{"compound": "Ge3Si", "space_group": "P3m1", "system": "neutral Ge vacancy (site 6 of 6), 32-atom cell, Ge-rich", "method": "PBEsol", "remark": "doubtful", "E_f [eV]": 2.18}
{"compound": "hexagonal indium", "space_group": "P6_3/mmc", "system": "(10-10)-oriented surface, 8.6 Å film", "method": "r2SCAN", "electron work function [eV]": 3.92, "measured": "In (I4/mmm): work function = 4.12 eV"}